DFT results

Task: estimate the DFT-r2SCAN result for BrCuSe3 (Pmna).
Answer: rigidity modulus μ of the isotropic aggregate 10.4 GPa, aggregate Young's modulus 26.8 GPa, isotropic Poisson's ratio 0.289, c11 75.8 GPa, c12 12.2 GPa and c13 20.3 GPa

Task: estimate the r2SCAN, Reuss's bound, as under hydrostatic pressure result for CrOCl (Pmmn).
Answer: K0 15 GPa
Experiment gives it a bulk modulus of 29 GPa (orthorhombic FeOCl-type layered ambient phase, single crystal, single-crystal x-ray diffraction in diamond anvil cell).

Q: What does HSE06+D3 give for cubic GaSe8V4?
A: The μ_spin(V) is 1.75 Bohr magnetons.

Task: estimate the vdW-DF-cx result for tetragonal BaMoO4 (remark: without LO-TO splitting).
Answer: maximum zone-center phonon frequency (no LO-TO splitting) 885 cm-1
Experiment gives it a highest zone-centre phonon of 892 cm⁻¹ (spontaneous Raman).

Task: estimate the PBE0 result for chalcocyanite (CuO4S).
Answer: high-frequency dielectric constant 2.94

Task: estimate the optB88-vdW result for As2O5 (P212121).
Answer: atomic volume 13 Å^3/atom
Experiment gives As2O5 (P212121) a volume of 12.07 Å³/atom (diffraction).

Q: What does DFT-PBEsol give for CePt (Cmcm)?
A: The formation enthalpy is -1.0 eV atom⁻¹.
Experiment gives it a formation enthalpy of -207.6 kJ/mol, or -1.076 eV/atom (298 K, high temperature calorimetry).

Task: estimate the DFT-r2SCAN result for double perovskite Ba2MgO6W (Fm-3m).
Answer: high-frequency dielectric constant 4.19

Task: estimate the DFT (LDA) result for Magnéli phase O9V5.
Answer: atomic volume 9 Å^3/atom
Experiment gives it a volume of 10.00 Å³/atom (diffraction).

Q: What does revPBE+D3 give for cubic BaO3Sn?
A: The high-frequency dielectric constant is 4.98.
Experiment gives it an electronic permittivity of 3.3 (cubic perovskite, single crystal).

Q: What does DFT-r2SCAN give for monoclinic Cu2GeS3 (Cc)?
A: The atomic volume is 18 Å^3/atom.

Q: What does DFT-r2SCAN give for Bi2WO6 (Pca21)?
A: The unit-cell edge length a is 5.480 Å, the unit-cell edge length b is 16.569 Å and the lattice constant c is 5.500 Å.
Measurements on it find a = 5.437, b = 16.43, c = 5.458 Å (diffraction, on the paper's own axes).